DFT results

zinc-blende CdS (F-43m), +1.6% uniaxial strain along [111] by r²SCAN (remark: without LO-TO splitting) -> maximum zone-center phonon frequency (no LO-TO splitting) 226 1/cm; vs lab value: CdS (F-43m): highest zone-centre phonon 246 cm⁻¹ (film, 4.1 nm, 100 K, in situ resonant Raman)
ZrTiTe6 (Pm) by rVV10 -> K_0 35 GPa
Al2BP3 (P3m1, No. 156), ε_[0001] = +3%, uniaxial by r²SCAN -> E(ε) − E(0) 10.77 meV/atom, uniaxial normal stress (compression negative) 6.555 GPa
TeSbI (P21/m) by SevenNet-l3i5+D3(BJ) (machine-learned potential) -> highest Γ-point phonon frequency of the simulation cell 169.6 1/cm
AlAg8 (I4/mmm, No. 139), +3% isotropic strain within the (110) plane by HSE -> calculated bandgap energy 0.00 eV
ordered AgBr0.2I0.8 (I4/mmm, No. 139), -2% isotropic strain within the (110) plane by AM05 -> atomic volume 26.4 Å³ per atom
Ga2SbN2As (P3m1, No. 156) by GGA-PBEsol -> K_0 90 GPa
VCuRh2 (Fm-3m, No. 225), in the Rh2CuPb lattice by PBEsol+SOC -> mean Fermi speed 2.027 10⁵ m/s